First-principles data

Calculations on tetragonal Al$_5$Mn$_2$Sc (I4/mmm, #139) with PBEsol yield an elastic shear modulus of 88 GPa and an elastic modulus (E) of 211 GPa. Calculations on monoclinic AlSe$_3$Y (Pm, #6) with rev-vdW-DF2 yield a magnetic moment per atom of 0.00 μB per atom. With G0W0 with spin-orbit coupling, we obtain for orthorhombic O$_{16}$SiSn$_7$ (Immm, #71) a theoretical bandgap energy of 3.58 eV. With r²SCAN+D4, we obtain for 3R-niobium(IV) sulfide (R3m, #160) a heat of formation of -1.23 eV/atom. In experiments on NbS2 (phase not stated), the formation enthalpy is -356 kJ/mol (298.15 K). Calculations on monoclinic CrO$_{48}$Si$_{23}$ (C2, #5) with r2SCAN (remark: the magnetic order is undecided) yield a magnetic moment per atom of 0.03 μB per atom. Calculations on the (20$\bar{2}$1) surface of hexagonal N$_2$SnTi$_3$ (P6$_3$/mmc, #194) with r2SCAN yield a surface energy γ of 1.41 J/m². With r2SCAN, we obtain for Ac2O3 (P-3m1) an average volume per atom of 18.4 Å³/atom. Measurements on it find a volume of 18.16 Å³/atom (diffraction). Calculations on orthorhombic GePdSb (Pbca, #61) with r²SCAN+rVV10 yield an average volume per atom of 20.1 Å³/atom. With r²SCAN0, we obtain for triclinic Ba$_3$Mg$_8$NaO$_{32}$P$_8$ (P$\bar{1}$, #2) a theoretical bandgap energy of 0.00 eV. With r2SCAN, we obtain for the (111) surface of tetragonal AgCuSe$_2$ (P4$_2$/ncm, #138) a surface energy γ of 0.21 J/m². Calculations on orthorhombic N$_3$Sc$_2$Zr (Immm, #71) (temperature: 1600) with PET-MAD, by classical dynamics at 300 K yield an α$_L$(300 K) from MD with a universal MLIP of 9.0 10⁻⁶/K. Calculations on triclinic Bi$_6$O$_{20}$SrV$_4$ (P$\bar{1}$, #2) with r²SCAN+U yield a magnetic moment per atom of 0.00 μB per atom. With r2SCAN, we obtain for tetragonal CdSe$_2$Zn (P$\bar{4}$m2, #115) a high-frequency dielectric constant ε$_∞$ (r2SCAN) of 6.50. With r2SCAN, we obtain for the (010) surface of orthorhombic Fe$_6$Ga$_6$Tb (Immm, #71) (remark: on the TbGa4 side of (010), with the saddle 0.19 eV below the gas) a r2SCAN activation energy for H$_2$O dissociation from the gas phase of 0.00 eV. Calculations on the (112) surface of monoclinic Hf$_5$N$_2$ (C2/c, #15) with r2SCAN yield a surface energy γ of 2.06 J/m². With a learned potential, Reuss's bound at 300 K, on a structure that the potential relaxed and DFT didn't, we obtain for cubic Mo$_{24}$PtW$_7$ (Fm$\bar{3}$m, #225) a bulk modulus in the Reuss approximation at 300 K computed with a machine-learned force field of 273.6 GPa. With r2SCAN, we obtain for Lu7TiNb8C16 (P-1) a heat of formation of -0.69 eV/atom. Calculations on a Si interstitial in tetragonal Au$_2$Pd$_5$Ta (I4/mmm, #139) with r2SCAN yield an interstitial silicon binding energy of -1.01 eV, a V(host + one Si atom) − V(host) of 23.1 Å3 and a ΔM$_{tot}$ of the cell on adding one Si atom of 0.00 Bohr magnetons. Calculations on the (111) surface of cubic strontium boride (Pm$\bar{3}$m, #221) with r2SCAN yield a vacuum work function of 4.28 eV. When SrB6 (Pm-3m) is measured, the work function is 2.67 eV (thermionic emission). Calculations on rhombohedral Ac$_3$NaPt$_8$ (R3m, #160) with r2SCAN yield a ρ of 15.40 g cm⁻³, an energy above the lowest-energy combination of other phases of 14 meV per atom, a cohesive energy E$_c$ of 5.76 eV/atom and a DOS at E$_F$ of 0.71 per eV per atom. Calculations on the (211) surface of DyPdCu₄ intermetallic (F4̄3m) with r2SCAN yield a surface energy γ of 1.62 J/m². With r²SCAN (on a learned potential's structures, which DFT didn't relax again where its forces were small, with any size correction from that potential's own relaxations), we obtain for rhombohedral Ge$_2$MnO$_6$Zn (R3, #146) (ion: O, by: vacancy, directions: 1) a V_O hopping barrier E$_{mig}$ for the easiest percolating pathway of 0.96 eV. Calculations on monoclinic AgCa$_2$Zn$_3$ (Cm, #8) with r2SCAN yield a ρ of 5.02 g cm⁻³, an energy above the lowest-energy combination of other phases of 0 meV per atom, a cohesive energy E$_c$ of 2.22 eV/atom and a DOS at E$_F$ of 0.55 per eV per atom. With r²SCAN+rVV10, we obtain for orthorhombic AsSb$_3$Te$_6$ (Pmc2$_1$, #26) an average volume per atom of 32.8 Å³/atom. Calculations on Ti4CuGa5 (P4/m) with r2SCAN yield a B$_0$ of 127 GPa. With r2SCAN, we obtain for the (100) surface of perovskite SrHfS3 (Pnma) a VBM depth below vacuum of 6.32 eV. With r²SCAN+rVV10, we obtain for tetragonal CdMgS$_2$ (I$\bar{4}$2d, #122) an average volume per atom of 23.7 Å³/atom. Calculations on the (100) surface of orthorhombic Bi$_2$O$_2$Sr$_5$ (Ima2, #46) with r2SCAN yield a surface energy γ of 0.53 J/m². With r2SCAN, we obtain for monoclinic Ga$_{11}$Nb$_{18}$Sn (C2, #5) a ρ of 8.33 g cm⁻³, an energy above the lowest-energy combination of other phases of 20 meV per atom, a cohesive energy E$_c$ of 5.42 eV/atom and a DOS at E$_F$ of 0.36 per eV per atom. With PBE0, we obtain for Sr7Mg16VO24 (P1) a theoretical bandgap energy of 3.99 eV. With r2SCAN, we obtain for Bi3ScO6 (Ia-3) a heat of formation of -1.81 eV/atom. Calculations on the (2$\bar{1}$$\bar{1}$2) surface of trigonal BaGeO$_6$Te (P312, #149) with r²SCAN+rVV10 yield a surface energy γ of 1.03 J/m².